With DFT-PBEsol, we obtain for CASN (P2₁, #4) an orientationally averaged effective hole mass (harmonic average) of 1.814 m_0, a Voigt–Reuss–Hill shear modulus of 92.58 GPa, a polycrystalline Young's modulus (Hill) of 236.1 GPa, a Voigt-Reuss-Hill Poisson ratio ν_VRH of 0.275 and a v_L (polycrystal) of 9.584 km/s.

With DFT-PBEsol, we obtain for the Ba-Eu-La compound BaEu₄La (P4/mmm, #123) an elastic constant C13 of 12.92 GPa, an elastic constant C33 of 23.77 GPa, an elastic constant C44 of 15.32 GPa, a largest on-site spin moment of 7.299 μ_B, a Voigt-Reuss-Hill Poisson ratio ν_VRH of 0.248 and a v_L (polycrystal) of 2.183 km/s.

With DFT-r2SCAN, we obtain for In3GaTeS3 (Pm) (+0.5% biaxial strain in the (001) plane) (remark: without LO-TO splitting) a top zone-centre optical mode of 336 cm^-1.

With DFT-r2SCAN, we obtain for K2SrGeCl6 (R3) (remark: doubtful) an electron band mass of 1.06 m_0.

Calculations on tetragonal perovskite barium titanate with DFT-PBEsol yield a min. optical phonon freq. at Γ (imag. as negative) of -109.9 cm^-1, an average electronic part of the relative permittivity of 6.205, a n_avg (long-wavelength limit, mean over directions) of 2.491 and a birefringence (n_e − n_o) of -0.143. Experiment gives BaTiO3 (P4mm) an electronic permittivity of 5.8 (from n squared), a refractive index of 2.4 (average index) and a size of the birefringence of 0.064 (single crystal, at 600 nm).

Calculations on AuGeAs₂ (C2/m, #12) with DFT-r2SCAN yield a min. optical phonon freq. at Γ (imag. as negative) of 47.95 cm^-1.

Calculations on chalcopyrite silver aluminum telluride (under biaxial strain of +1.6% in the (110) plane) with DFT-PBEsol yield a min. optical phonon freq. at Γ (imag. as negative) of 33.87 cm^-1.

With DFT-r2SCAN, we obtain for ordered In₀.₇₅Ga₀.₂₅As (P4̄m2, #115) (under biaxial strain of +0.75% in the (110) plane) (remark: doubtful: the gap is so narrow that the bands may be crossed or inverted) a calculated E_g of 0.07 eV. In experiments on unstrained In0.75Ga0.25As (alloy, F-43m), the band gap is 0.57 eV (12 K, band-to-band photoluminescence peak).

With TPSSh, we obtain for C₂BiO₃ (C2/m, #12) ((100) in-plane biaxial strain of -2.4%, no out-of-plane cell relaxation) a calculated minimum direct band gap of 3.390 eV.

With DFT-r2SCAN, we obtain for BaCa₂SeO₆ (R3̄, #148) (under biaxial strain of -2% in the (0001) plane) (remark: without LO-TO splitting) a top zone-centre optical mode of 718 cm^-1.

Calculations on the Ta-W-Al compound TaWAl (Fmm2, #42) with DFT-r2SCAN yield an electron-phonon interaction constant lambda of 0.329 and an electron mean free path at 300 K of 7.237 nm.

With DFT-PBEsol, we obtain for bismuth dioxide (C2/c, #15) an atomic volume of 14.1 Å^3/atom. Experiment gives it a volume of 13.98 Å³/atom (diffraction).

With r2SCAN+rVV10, we obtain for SnSb₂Te₄ (R3̄m, #166) (under biaxial strain of +2.4% in the (0001) plane) an a-axis length of 4.437 angstrom, a c of 40.97 angstrom, a crystallographic density D_x of 6.224 g/cc, an avg. NN distance r_NN of 3.081 angstrom, a shortest center-to-vertex distance in the Sn coordination polyhedron of 3.153 angstrom and a largest Sn–ligand distance in the first coordination shell of 3.153 angstrom. In experiments on unstrained SnSb2Te4 (R-3m), a = 4.296, c = 41.542 Å (powder X-ray diffraction at room temperature). In experiments on unstrained SnSb2Te4 (trigonal, R-3m), the density is 6.493 g/cm³ (calculated from lattice parameters).

Calculations on Mn2CoSn (F-43m) with DFT-r2SCAN yield a formation energy from the elements of -0.03 eV atom⁻¹.

With DFT-PBEsol, we obtain for fluorite calcium fluoride (optimized from an Immm cell) an atomic volume of 13.3 Å^3/atom. Experiment gives it a volume of 13.59 Å³/atom (298 K, diffraction).

With MACE-MPA-0 (machine-learned potential), we obtain for the V-Au compound VAu (P4/nmm, #129) (at 8 GPa) a min. optical phonon freq. at Γ (imag. as negative) of 93.06 cm^-1.